Simulation summary

DFT (r2SCAN) run on tetragonal ScPb2AsO6 [P4/mmm, tetragonal] (remark: doubtful: it includes the strain energy of another functional's geometry) finished: ΔHf = -1.8 eV atom⁻¹
DFT (LDA) run on trigonal HfNb2CN2 [P3m1, trigonal], -1.5% (0001) biaxial strain finished: strain along the (0001) plane normal = 1.691 %
DFT-PBE run on orthorhombic WO3 [Cmcm, orthorhombic], uniaxial strain ε = -1% along [100] finished: volume per atom = 14 Å³ per atom; vs experimental value: unstrained WO3 (P21/c): volume = 13.24 Å³/atom (diffraction)
DFT-PBE run on monoclinic LuSbPNF2 [Pm, monoclinic], +1.6% (010) biaxial strain finished: maximum distance from Lu to its first-shell neighbors = 2.253 Å, strain along the (010) plane normal = -0.671 %
DFT-PBEsol run on tetragonal ordered Co2Hf0.5Zr0.5Si2 [P4/mmm, tetragonal] finished: volume per atom = 13 Å³ per atom
r²SCAN+rVV10 run on monoclinic HfSeTe [C2/m, monoclinic] finished: total DOS at the Fermi energy = 0.062 states/eV per atom
BLYP run on cubic PbTiO3 [Pm-3m] finished: ΔHf = -2.5 eV atom⁻¹; vs experimental value: PbTiO3 (distorted CaTiO3 type, P4mm): formation enthalpy = -286.5 kcal/mol (298 K)
DFT-PBE run on trigonal Co2NiSi6 [P-3m1, trigonal] finished: D(E) averaged from about 0.2 eV below to about 0.2 eV above EF = 0.234 states/eV per atom